Computed values

| compound | symmetry | system | method | remark | result | observed |
|---|---|---|---|---|---|---|
| LuO3Y | R-3c, #167 | - | DFT-r2SCAN | - | formation energy from the elements -3.7 eV/atom | - |
| CNa2Ni2S | P4mm, #99 | (001) in-plane biaxial strain of -2% | DFT-PBEsol | - | calculated bandgap energy 0.0 eV | - |
| platinum disulphide | P-3m1, #164 | (0001) in-plane biaxial strain of +2% | GFN1-xTB (tight binding) | without LO-TO splitting | highest-frequency Γ mode without LO–TO splitting 272 1/cm | PtS2 (P-3m1): highest zone-centre phonon 343 cm⁻¹ (film, Raman) |
| BrCl2K3 | P-3m1, #164 | (0001) in-plane biaxial strain of +2% | DFT-PBE | - | reciprocal of the direction-averaged inverse hole effective mass 1.419 m_e | - |
| CuSe | Pmmn | on the lattice of CuTe | r²SCAN+D3(BJ) | - | DOS near E_F (about ±0.2 eV) 0.633 states/eV per atom; mean carrier speed at the Fermi energy 4.275 10⁵ m/s | - |
| 3C-SiC | F-43m | at 10 GPa | GW (G0W0@PBE) | - | calculated bandgap energy 2.2 eV | SiC (3C, F-43m) at ambient pressure: band gap 2.39 eV |
| BiHf2KO6 | Amm2, #38 | - | PET-OMAD-S (machine-learned potential) | - | atomic volume 14 A^3/atom | - |
| Cd2S3SeZn2 | P3m1, #156 | (0001) in-plane biaxial strain of +1.5% | DFT-PBEsol | - | atomic volume 23 A^3/atom | - |
| α-tin(II) oxide | P4/nmm, #129 | - | PBE+D3(BJ) | - | atomic volume 18 A^3/atom | volume 18.13 Å³/atom (296 K, diffraction) |
| HfO8Si2Zr | Pmm2, #25 | - | PBE+D3(BJ) | - | calculated lowest direct band-gap energy E_dir 3.025 eV | - |
| PbSnTe2 | R-3m, #166 | - | MACE-MPA-0 (machine-learned potential) | - | lowest Γ-point phonon frequency excluding acoustic modes (imaginary reported as negative) 25.60 1/cm | - |
| CSi3 | P3m1, #156 | (0001) biaxial strain, ε_∥ = +1%, ε_⊥ = 0 | SevenNet-0 (machine-learned potential) | - | E_strain 1.657 meV atom⁻¹; mean in-plane normal stress in the tension-positive convention 1.851 GPa | - |